First-principles data

crystal & space group & system & experimental value & theory & remark & theoretical band gap [eV] \\
\hline
BiSbSe$_3$ & Pnma & (1 0 0) surface plane, t$_{film}$ = 11.6 Å & - & HSE06@PBE & doubtful: the k-points may have missed a band edge, or a crossing of bands & 1.46 \\
Ga$_3$As$_2$Sb & C2 & (1 0 0) surface plane, t$_{film}$ = 12.4 Å & - & HSE06@PBE & - & 1.26 \\
orthorhombic GeS & - & atomically thin sheet, 4L & GeS (Pnma): band gap = 1.6 eV (nanostructure, 60 layers, absorption edge) & HSE06 & - & 2.11 \\
ZnAl$_2$O$_4$ spinel & Fd$\bar{3}$m & - & - & r2SCANh & - & 5.45 \\
TiZrC & R3m & (11$\bar{2}$0) surface plane, t$_{film}$ = 6.4 Å & - & PW91 & - & 0.00 \\
ZrGeHf$_4$O$_{12}$ & I222 & - & - & r²SCAN & - & 5.00 \\
HfSn2 & - & (0001) film, about 13 Å thick & - & PBE & - & 0.00 \\
α-ZrSi & Pnma & (001) surface, 10.6 Å film & bulk ZrSi (B27, Pnma): band gap = 0 eV (metallic, no gap) & BLYP & - & 0.00 \\
HfSSe & C2/m & sheet, 3 layers & - & r2SCAN+D3(BJ) & - & 0.95 \\
NiCoSi$_2$ & Pmn2$_1$ & (1 0 0) surface plane, t$_{film}$ = 7.9 Å & - & vdW-DF-C09 & - & 0.00 \\
PbSiC$_2$ & P6$_3$mc & (11$\bar{2}$0) surface plane, t$_{film}$ = 6.8 Å & - & HSE06@PBE & - & 0.94 \\
NbTiO$_4$ & Pmn2$_1$ & - & - & PBEsol & - & 0.00 \\